We ran AM05 on HfN (space group P-62m) (+3% biaxial strain in the (0001) plane) and found that its volume per atom is 13.1 Å^3/atom. In the lab, unstrained HfN (Fm-3m) shows a volume of 11.53 Å³/atom (diffraction).
When Al2O6Zn3 (space group R3m) is calculated with MACE-MPA-0 (machine-learned potential), the bulk elastic modulus is 165 GPa.